Simulation summary

[r2SCAN+D3(BJ)] BiSbSe3, sheet: cell length a = 4.070 Å, mean nearest-neighbour (NN) spacing = 2.854 Å, thickness excluding van der Waals radii = 6.943 Å
[PBEsol] VS2, sheet, bilayer, 180° twist, S above a hollow site: near-Fermi-level density of states (DOS, window half-width ≈ 0.2 eV) = 0.704 states/eV per atom, DOS spin polarization near EF = -16.21 %, highest spin moment of any atom = 0.503 Bohr magnetons
[MS2] Ga4SbAs3 [P3m1] (remark: doubtful: it includes the strain energy of another functional's geometry): formation energy = -0.25 eV atom⁻¹
[optB88-vdW] Sn2S3Se [P3m1]: formation energy = -0.40 eV atom⁻¹
[LDA (VWN)] TaS2, sheet, bilayer, one layer rotated by 180°, S directly above S: near-Fermi-level density of states (DOS, window half-width ≈ 0.2 eV) = 0.497 states/eV per atom
[SevenNet-0 (machine-learned potential)] PbSnGeSi [#25], 1:1 superlattice: B0 = 51 GPa
[r2SCAN+D3(BJ)] GaSe, sheet, bilayer, 180° twist, Se on top of Ga: CBM depth below vacuum = 3.78 eV
[MACE-MPA-0 (machine-learned potential)] Ni2PdMn [#119] (remark: not the ground state): average volume per atom = 12.8 Å^3/atom
[LDA] WO2, sheet, bilayer, 180° twist, O above a hollow site: CBM depth below vacuum = 5.35 eV
[PBE+SOC] Ni: magnetic moment = 0.60 Bohr magnetons per atom [observed: saturation moment per atom = 0.61 μB (fcc, 298 K)]
[r2SCAN] Sn2Cu2AuAg [#123], 2:2 superlattice: near-Fermi-level density of states (DOS, window half-width ≈ 0.4 eV) = 0.320 states/eV per atom
[PBE+D3(BJ)] InTe, sheet, bilayer, 0° twist, Te atop Te: bilayer binding energy = 0.176 J/m²
[GW (G0W0 from PBE)] rhombohedral LaAlO3 [#167]: calculated band gap Eg = 5.83 eV [observed: band gap = 5.6 eV (single crystal, optical measurement)]
[PET-OMAD-S (machine-learned potential)] ordered Ba0.5Sr0.5PtAs [#164], 3:3 superlattice: average volume per atom = 24.3 Å^3/atom
[PBEsol] CdHgZn2S2Se2 [P3m1], 1 + 1 superlattice (remark: doubtful): ⟨ε∞⟩ = 8.394, n∞ (orientational average) = 2.897
[PBE] ordered Hf0.25Zr0.25Ti0.5Ge [#25], 2:2 superlattice: near-Fermi-level density of states (DOS, window half-width ≈ 0.4 eV) = 0.540 states/eV per atom